According to an estimate of Ce³⁺'s light (r²SCAN+U ΔSCF and a learned potential's force constants, scaled to measurement), monoclinic LuYO₂(O₂) (Cm) has an estimated energy of Ce³⁺'s 5d-4f emission of 2.48 eV.
According to an estimate of Ce³⁺'s light (r²SCAN+U ΔSCF and a learned potential's force constants, scaled to measurement), cubic Ca₃Ga₂Si₃O₁₂ (Ia-3d) has an estimated energy of Ce³⁺'s 5d-4f emission of 2.51 eV.
At the an estimate of Ce³⁺'s light (r²SCAN+U ΔSCF and a learned potential's force constants, scaled to measurement) level, paralstonite barium calcium carbonate shows an estimated energy of Ce³⁺'s 5d-4f emission of 3.27 eV.
At the an estimate of Ce³⁺'s light (r²SCAN+U ΔSCF and a learned potential's force constants, scaled to measurement) level, calcium ferrite-type CaAl₂O₄ (Pnma) shows an estimated energy of Ce³⁺'s 5d-4f emission of 2.29 eV.
According to an estimate of Ce³⁺'s light (PBEsol ΔSCF and a learned potential's force constants, scaled to measurement), monoclinic TlLaP₂S₆ (P2₁/c) has an estimated energy of Ce³⁺'s 5d-4f emission of 3.28 eV.
According to an estimate of Ce³⁺'s light (r²SCAN+U ΔSCF and a learned potential's force constants, scaled to measurement), monoclinic LuAM (P2₁/c) has an estimated energy of Ce³⁺'s 5d-4f emission of 2.94 eV.
According to an estimate of Ce³⁺'s light (PBEsol ΔSCF and a learned potential's force constants, scaled to measurement), orthorhombic Gd(SeO₃)Cl (Pnma) has an estimated energy of Ce³⁺'s 5d-4f emission of 3.54 eV.
At the an estimate of Ce³⁺'s light (PBEsol ΔSCF and a learned potential's force constants, scaled to measurement) level, rhombohedral GdHBrF (R-3m) shows an estimated energy of Ce³⁺'s 5d-4f emission of 3.79 eV.